{"formula": "B1 KI", "xc": "HSE06", "V/N [Å³/atom]": 45.7, "measured": "volume = 44.09 Å³/atom (diffraction)"}
{"formula": "rhombohedral Cr2 O8 Sr3", "sg": "R-3m, #166", "xc": "PBEsol+U", "remark": "of the electrons alone, at long wavelengths, on the crystal relaxed again in that, with a U of 2.8 eV on Cr", "refractive index": 2.35, "birefringence magnitude": 0.131}
{"formula": "monoclinic K1 S8 Sb5", "sg": "Pc, #7", "xc": "r²SCAN+rVV10", "E_form [eV atom⁻¹]": -0.49}
{"formula": "D024 HfPd3", "sg": "P63/mmc", "xc": "PBE0", "cell length a [angstrom]": 5.621, "unit-cell parameter c [angstrom]": 9.237, "measured": "a = 5.606, c = 9.211 Å (TiNi3 type)"}
{"formula": "rocksalt LaN", "xc": "HSE06", "V/N [Å³/atom]": 18.5, "measured": "volume = 18.30 Å³/atom (diffraction)"}
{"formula": "tetragonal CsAuI3 perovskite", "xc": "HSE06+D3", "calculated bandgap [eV]": 0.82, "measured": "band gap = 1.06 eV (powder, optical absorption edge)"}
{"formula": "low-temperature GeS2", "sg": "Fdd2, #43", "xc": "r²SCAN-L", "V/N [Å³/atom]": 26.5, "measured": "volume = 24.82 Å³/atom (diffraction)"}
{"formula": "AlB2-type MnB2", "xc": "HSEsol", "θ_Debye [K]": 928, "measured": "Debye temperature = 632 K (calorimetric, low-temperature specific heat)"}
{"formula": "TlAgSe2", "sg": "P-31m", "xc": "HSE06+D3", "V/N [Å³/atom]": 26.5, "measured": "volume = 28.01 Å³/atom (diffraction)"}
{"formula": "RbC8", "sg": "Fddd", "xc": "optB86b-vdW", "sound velocity, longitudinal [km/s]": 8.81, "vT [km/s]": 5.28, "θ_Debye [K]": 350, "measured": "Debye temperature = 361.9 K (calorimetric, low-temperature calorimetry)"}
{"formula": "pyrophanite (MnTiO3)", "sg": "R-3, #148", "xc": "LDA", "remark": "the highest polar mode's", "zone-center TO phonon frequency [1/cm]": 627}
{"formula": "cubic B1 N1", "sg": "F-43m, #216", "xc": "r²SCAN0", "zone-center TO phonon frequency [1/cm]": 1085, "measured": "zone-centre TO phonon = 1065 cm⁻¹ (zincblende, 298 K, Raman microprobe)"}